First-principles data

r²SCAN+rVV10 gives Ba3BiN (R-3m, rhombohedral) a V/N of 33.6 A^3/atom.
r2SCAN gives LaRu2Si2 (I4/mmm, tetragonal) a V/N of 17.9 A^3/atom.
r²SCAN+rVV10 gives Bi2NaZn2 (P-3m1, trigonal) a V/N of 26.6 A^3/atom.
r²SCAN+rVV10 predicts that Si14Ta3W4 (C222, orthorhombic) (without spin polarization) has a V/N of 13.7 A^3/atom.
r2SCAN gives BCo5Si2 (I4/mcm, tetragonal) a V/N of 9.9 A^3/atom.
r2SCAN gives Os7Pr22ThTl4 (Cmc2_1, orthorhombic) a V/N of 29.5 A^3/atom.
r2SCAN predicts that C2PV3 (P6_3/mmc, hexagonal) has a V/N of 10.3 A^3/atom.
PBEsol gives ScSe3Y (Pnma, orthorhombic) a V/N of 23.3 A^3/atom.
r2SCAN predicts that AuCs8ORb (Cmcm, orthorhombic) has a V/N of 79.5 A^3/atom.
r2SCAN gives Nb3O12PbRbW (R3m, rhombohedral) a V/N of 14.0 A^3/atom.
r2SCAN gives Ta2VB3O12 (I41/amd) a V/N of 8.6 A^3/atom.
r2SCAN gives B4CoZr (Cmmm, orthorhombic) a V/N of 8.7 A^3/atom.
r2SCAN predicts that orthorhombic lead zirconate has a V/N of 14.4 A^3/atom. Experiment gives PbZrO3 (Pbam) a volume of 14.25 Å³/atom (300 K, diffraction).
r2SCAN predicts that N3WY (C2/c, monoclinic) has a V/N of 15.2 A^3/atom.
r2SCAN predicts that Co4GaNi8 (C2/m, monoclinic) has a V/N of 10.8 A^3/atom.
r2SCAN predicts that AlHSe (P42/mmc) has a V/N of 15.2 A^3/atom.
r²SCANh predicts that P2SeSi2 (Imm2, orthorhombic) has a V/N of 21.2 A^3/atom.
r2SCAN gives AlGeK2NaS5 (P1, triclinic) a V/N of 29.9 A^3/atom.
r²SCAN+U gives HfO3Ti2 (P-6, hexagonal) a V/N of 11.3 A^3/atom.
r2SCAN predicts that Li4Al8Nb3VN16 (P21) has a V/N of 11.2 A^3/atom.
r2SCAN gives AgBi3O6 (P2_1/c, monoclinic) a V/N of 14.8 A^3/atom.
vdW-DF-cx predicts that LuSe2 (Immm, orthorhombic) has a V/N of 22.6 A^3/atom.
r2SCAN predicts that HfVN3 (C2/c) has a V/N of 11.8 A^3/atom.
r2SCAN gives C5Ca (C2/m, monoclinic) (without spin polarization) a V/N of 10.2 A^3/atom.
r2SCAN predicts that Ca3S4Sn (Pm-3m, cubic) has a V/N of 23.6 A^3/atom.
r2SCAN gives AlCo3O6 (R-3, rhombohedral) a V/N of 8.5 A^3/atom.
r²SCAN+rVV10 gives CaLi2S4Si4 (P-3m1, trigonal) a V/N of 20.3 A^3/atom.
r2SCAN gives CoFe5Ni4 (P4/m, tetragonal) a V/N of 11.2 A^3/atom.
r2SCAN gives Al2MnNi (Fm-3m, cubic) (without spin polarization) a V/N of 11.8 A^3/atom.
r2SCAN predicts that Co7GaNi8 (Cmmm, orthorhombic) has a V/N of 10.8 A^3/atom.
r2SCAN predicts that ordered Ga0.5Al0.5N (P3m1, trigonal) has a V/N of 10.9 A^3/atom.
r2SCAN gives BaCaSn2Te2O12 (P21) a V/N of 13.2 A^3/atom.